Calculated properties

At the DFT-r2SCAN level, orthorhombic Mg2PtO4 in #74 shows an electron density of states mass of 2.0 m_e, an effective density of conduction states at 300 K of 7.1e+19 per cm³, a distance to the next conduction band of 0.00 eV, a hole mass of 1.7 m_e, a hole density of states mass of 1.7 m_e and an effective density of valence states at 300 K of 5.6e+19 per cm³.

At the DFT-r2SCAN level, hexagonal Zr2Mn3Al in #194 shows a plasma frequency of 1.95 eV, a rms Fermi velocity of 1.94 ×10⁵ m/s, a resistivity times mean free path of 26.7 ×10⁻¹⁶ Ω m², a lowest plasma frequency of 1.90 eV, a highest plasma frequency of 2.05 eV and a resistivity times mean free path along best axis of 22.7 ×10⁻¹⁶ Ω m².

According to DFT-r2SCAN, monoclinic LiMgAl3H12 in #14 has a volume of 12.3 Å³ per atom.

According to DFT-r2SCAN, Rb2NaYbF6 in R-3 has a sizes of spin moments (with spin-orbit coupling, Yb) of 0.89 μB.

At the r2SCAN shifted to the HSE06 gap level, tetragonal Sr2GaO3Cl in #129 shows an onset of direct absorption at 1 per μm of 4.75 eV, a theoretical onset above band gap of 0.60 eV, an onset of direct absorption at 10 per μm of 5.12 eV, a direct absorption at 589 nm of 0.00 per μm and an efficiency of an ideal solar cell 0.5 μm thick by direct absorption of 0.0 %.

According to DFT-r2SCAN, tetragonal Hf2Rh2Cu2InAl in #115 has a mean Bader basin volume (Hf) of 13.2 Å³, a mean Bader basin volume (Rh) of 22.0 Å³, a mean Bader basin volume (Cu) of 15.0 Å³, a mean Bader basin volume (In) of 17.4 Å³ and a mean Bader basin volume (Al) of 8.6 Å³.

At the DFT-r2SCAN level, orthorhombic Ba4Al3Sn in #25 shows a states at the Fermi level per eV per atom of its element (Ba 5d) of 0.52, a states at the Fermi level per eV per atom of its element (Al 3p) of 0.59, a states at the Fermi level per eV per atom of its element (Sn 5s) of 0.006 and a states at the Fermi level per eV per atom of its element (Sn 5p) of 0.19.

At the DFT-r2SCAN level, tetragonal SrRh4Si4 in #137 shows a wavelength (dip in reflectance) of 670 nm and a reflectance (dip in reflectance) of 45 %.

At the DFT-r2SCAN level, tetragonal Ag3Zn2F7 in #139 shows a theoretical band gap of 1.68 eV.

According to r2SCAN+U, monoclinic PbFeP2O7 in #14 has an electrons per atom (filled shells, Pb 6s) of 1.9, a band centre from the valence band top (filled shells, Pb 6s) of -6.15 eV, an electrons per atom (filled shells, Pb 6p) of 0.8, a band centre from the valence band top (filled shells, Pb 6p) of -5.13 eV, an electrons per atom (filled shells, Fe 3d) of 6.2 and a band centre from the valence band top (filled shells, Fe 3d) of -3.24 eV.

At the r2SCAN+U level, PrCoIrO6 in P312 (remark: 4f levels left out) shows an energy above hull of 20 meV/atom, a density of 7.12 g/cm³ and a formation energy with spin-orbit coupling of -1.753 eV/atom.

At the DFT-r2SCAN level, orthorhombic Pd5Pt6Zn in #71 shows a nearest neighbours (Pd–Zn) of 2.71 Å, a nearest neighbours (Pd–Pt) of 2.72 Å, a nearest neighbours (Pt–Pt) of 2.74 Å and a nearest neighbours (Pd–Pd) of 2.75 Å.

At the DFT-r2SCAN level, SrPd3Sb in Imma shows an absorption of a small sphere in water (400 to 700 nm) of 19 μm²/μm³ and an absorption of a small sphere in water (700 to 1350 nm) of 7.2 μm²/μm³.

At the r2SCAN+U level, cubic LiTl2MoF6 in #225 shows a Curie Weiss temperature of -0.69 K.

According to DFT-r2SCAN, hexagonal Zr6VTe2 in #189 has a field gradient Vzz (V) of 0.58 ×10²¹ V/m², a field gradient's asymmetry (V) of 0.00, a quadrupole coupling size (V) of 0.729 MHz, a highest NQR line (V) of 0.156 MHz, a field gradient Vzz (Te) of -4.67 ×10²¹ V/m² and a field gradient's asymmetry (Te) of 0.00.

According to DFT-r2SCAN, monoclinic NiPtGe2 in #11 has an absorption of a small sphere in water (400 to 700 nm) of 12 μm²/μm³ and an absorption of a small sphere in water (700 to 1350 nm) of 5.7 μm²/μm³.

At the r2SCAN+U level, orthorhombic Ca2YMn3O9 in #62 shows a states at the Fermi level per eV per atom of its element (Ca 3d) of 0.006, a states at the Fermi level per eV per atom of its element (Y 4d) of 0.012, a states at the Fermi level per eV per atom of its element (Mn 3d) of 0.35 and a states at the Fermi level per eV per atom of its element (O 2p) of 0.079.

At the r2SCAN+rVV10 level, trigonal MgSn4As5 in #156 shows a formation energy of -0.11 eV per atom.

At the DFT-r2SCAN level, Au2Ga in Cmc21 shows an interband ε2 (3 eV) of 8.7 and an interband ε2 (5 eV) of 4.7.

In the lab, Cs3Fe2Cl9 (P63/mmc) shows a volume of 28.79 Å³/atom (diffraction). According to r2SCAN+U+rVV10, Cs3Fe2Cl9 in P63/mmc has a volume of 28.3 Å³ per atom.

At the DFT-r2SCAN level, rock-salt LaO in Fm-3m shows an interband ε2 (3 eV) of 1.9 and an interband ε2 (5 eV) of 0.71.

At the DFT-r2SCAN level, rhombohedral K2Ba(SO4)2 in #166 shows a distance to the next valence band of 0.00 eV.

According to r2SCAN+rVV10, monoclinic C6H3KN2O4 in #9 has a bulk modulus of 32 GPa.

At the DFT-HSE06 level, RbNaHfF6 in P-31c shows a theoretical band gap of 9.24 eV.

According to DFT-r2SCAN, monoclinic Sc3Fe2Si4 in #12 has a field gradient Vzz (Fe) of 3.80 ×10²¹ V/m² and a field gradient's asymmetry (Fe) of 0.33.

At the DFT-HSE06 level, SrTiF5 in P21/c shows a sizes of the largest moments within atomic spheres (Ti) of 0.70 μB.

At the DFT-r2SCAN level, cubic Ni2MnGa in #225 shows a nearest neighbours (Ni–Ga) of 2.50 Å and a nearest neighbours (Ni–Mn) of 2.50 Å.

According to DFT-r2SCAN, rhombohedral Ca4MgZn2 in #166 has a mean Bader basin volume (Ca) of 18.8 Å³, a mean Bader basin volume (Mg) of 28.9 Å³ and a mean Bader basin volume (Zn) of 50.4 Å³.

At the DFT-r2SCAN level, hexagonal Cu10Si3 in #176 shows a mean Bader basin volume (Cu) of 11.2 Å³ and a mean Bader basin volume (Si) of 14.1 Å³.

At the r2SCAN+rVV10 level, rhombohedral Ba3ScUS6 in #167 shows a volume of 26.7 Å³ per atom.

At the r2SCAN+rVV10 shifted to the HSE06 gap level, orthorhombic Ag2TeSe2S in #36 shows a refractive index at long wavelengths of 2.78, an electronic permittivity of 7.73, a refractive index at 589 nm of 3.35, a birefringence at long wavelengths of 0.323, a birefringence at 589 nm of 0.660 and an onset of direct absorption at 1 per μm of 2.19 eV.

At the DFT-r2SCAN level, tetragonal PrPd2Si2 in #139 shows a field gradient Vzz (Pd) of 1.34 ×10²¹ V/m², a field gradient's asymmetry (Pd) of 0.00, a quadrupole coupling size (Pd) of 21.3 MHz, a highest NQR line (Pd) of 6.40 MHz, a field gradient Vzz (Si) of 1.47 ×10²¹ V/m² and a field gradient's asymmetry (Si) of 0.00.